DFT results

At the CHGNet 0.3.0 (machine-learned potential) level, K2AgGaF6 (Fm-3m) shows a volume of 16.4 Å³ per atom. At the DFT-PBE level, Pd$_3$La$_3$TlGa$_2$ (P$\bar{6}$) shows a volume of 23.4 Å³ per atom. According to PET-OMat-S (machine-learned potential), Fe$_2$Ni (P$\bar{3}$m1) (-1% equibiaxial strain in (0001)) has a volume of 11.3 Å³ per atom. According to DFT-PBEsol, Hf$_2$Zr$_3$VN$_6$ (C2) (+3% axial strain in the [010] direction) has a volume of 11.3 Å³ per atom. According to PET-OMat-S+D3(BJ) (machine-learned potential), InOBr (indium oxide bromide) (Pmmn) (+3% axial strain in the [010] direction) has a volume of 21.8 Å³ per atom. According to DFT-PBEsol, Li$_3$MoBr$_6$ (Fm$\bar{3}$m) (under 15 GPa) has a volume of 20.1 Å³ per atom. At the PET-OMat-S (machine-learned potential) level, chalcopyrite AgGaSe2 (I-42d) shows a volume of 25.8 Å³ per atom. As measured, it has a volume of 24.42 Å³/atom (diffraction). At the PET-OMAD-S+D3(BJ) (machine-learned potential) level, RbCdSb (P4/nmm) (+1.2% equibiaxial strain in (001)) shows a volume of 31.0 Å³ per atom. At the PBE+D3(BJ) level, AuHO (Aem2) (-1.6% equibiaxial strain in (100)) shows a volume of 12.4 Å³ per atom. According to DFT (LDA), 2H delafossite copper(I) gallium oxide has a volume of 10.6 Å³ per atom. In the lab, CuGaO2 (R-3m) shows a volume of 11.32 Å³/atom (diffraction). According to DFT-PBE, Ba$_2$SnTiO$_6$ (Amm2) has a volume of 14.2 Å³ per atom. At the PET-OMat-S (machine-learned potential) level, Ta$_2$VN$_3$ (P$\bar{6}$) (-2.25% equibiaxial strain in (0001)) shows a volume of 10.5 Å³ per atom.